Computed values

AlN3ScY (P3m1, trigonal)
functional: DFT (PBEsol)
theoretical bandgap: 0.3 eV

La2O3 (P6/mmm, hexagonal), initialized in the P321 phase
functional: GW (G₀W₀@PBE)
theoretical lowest direct bandgap: 2.985 eV
measured: La2O3 (C-form, Ia-3): optical gap = 5.6 eV (film, onset of strong absorption, UV absorption edge)

Ti2Ni2AlSb (R3m), +1.6% biaxial strain in the (0001) plane
functional: DFT (PBEsol)
effective mass of electrons: 0.84 m_0

HfZrTa2O8 (P-4m2)
functional: SevenNet-l3i5 (machine-learned potential)
formation energy per atom: -2.9 eV per atom

ordered Sc0.75Al0.25N (P-43m, cubic), uniaxial strain ∥ [110]: -0.75%
functional: SevenNet-0+D3(BJ) (machine-learned potential)
remark: without LO-TO splitting
ω_max(Γ): 690 1/cm

C3Ge5 (Cm, monoclinic), (001) in-plane biaxial strain of +3%
functional: GFN1-xTB (tight binding)
average volume per atom: 16 A^3/atom

ordered Zr0.125Ti0.875Si (Pmmm, orthorhombic)
functional: DFT (PBEsol)
average volume per atom: 15 A^3/atom

Ca2ZnN2 (I4/mmm)
functional: PBEsol+D3(BJ)
G_VRH: 48.89 GPa
Hill-averaged Young's modulus: 126.4 GPa
c11: 180.2 GPa
c12: 55.53 GPa
c13: 48.77 GPa

ordered W0.5Mo0.5O3 (Imma, orthorhombic), (001) in-plane biaxial strain of +3%
functional: r2SCAN meta-GGA
average in-plane stress (σxx + σyy)/2 (tensile > 0): 12.80 GPa

Bi2LiNaO6 (R3, rhombohedral)
functional: DFT (PBE)
c33: 150.4 GPa
c44: 68.47 GPa
VRH Poisson's ratio: 0.232
speed of sound (longitudinal, polycrystalline): 4.830 km/s
transverse wave speed cT in a polycrystalline solid: 2.854 km/s
θD^el: 399.2 K

In6Se7 (P21/m), -1.6% uniaxial strain along [010]
functional: r2SCAN meta-GGA
strain energy Es: 1.434 meV per atom
axial stress under uniaxial loading (tensile positive): -1.071 GPa

NaNbS2 (P6_3/mmc, hexagonal), (10-10) in-plane biaxial strain of -1.5%
functional: DFT (PBEsol)
theoretical bandgap: 0.6 eV

CaAg2GeO4 (I-42m), +0.8% uniaxial strain along [100]
functional: r2SCAN meta-GGA
theoretical bandgap: 0.7 eV

LuNaS2 (R-3m, rhombohedral), uniaxial strain ∥ [1-100]: +3%
functional: DFT (PBEsol)
strain energy Es: 5.810 meV per atom
axial stress under uniaxial loading (tensile positive): 3.007 GPa

BiCu3Mn4O12 (Im-3, cubic)
functional: PBE+U
lattice parameter a: 7.468 angstrom

CrSnO3 (R3)
functional: PET-OMat-S (machine-learned potential)
remark: not the ground state
lowest ω_opt(Γ) (< 0 if imaginary): 97.77 1/cm

h-BN (P63/mmc), -1% biaxial strain in the (0001) plane
functional: TPSS
remark: doubtful
hole effective mass mh* harmonically averaged over directions: 1.123 m_0

AlAs7Ga3In3 (R3m, rhombohedral)
functional: DFT (PBE)
average volume per atom: 26 A^3/atom

ordered CdSe0.5Te0.5 (P3m1, trigonal), under 2 GPa
functional: GW (G₀W₀@PBE)
theoretical lowest direct bandgap: 0.957 eV

Bi2O4Sr, freestanding sheet
functional: HSE06@PBE
theoretical lowest direct bandgap: 4.246 eV

OPt (P4_2/mmc, tetragonal)
functional: DFT (PBEsol)
remark: without LO-TO splitting
ω_max(Γ): 629 1/cm
measured: highest zone-centre phonon = 657 cm⁻¹ (B1g, highest of Raman-active modes only, Raman scattering)

O2Si (I4_1/amd, tetragonal), (100) in-plane biaxial strain of +4.5%
functional: DFT (PBEsol)
remark: without LO-TO splitting
ω_max(Γ): 967 1/cm
measured: unstrained O2Si (rutile (stishovite), P42/mnm): highest zone-centre phonon = 967 cm⁻¹ (Raman scattering)

AsHLi4 (I4_1/a, tetragonal), uniaxial strain ∥ [001]: -1.5%
functional: DFT (PBEsol)
effective mass of electrons: 0.30 m_0

WTiGe2 (Pmm2), -0.75% uniaxial strain along [001]
functional: DFT (PBEsol)
theoretical bandgap: 0.0 eV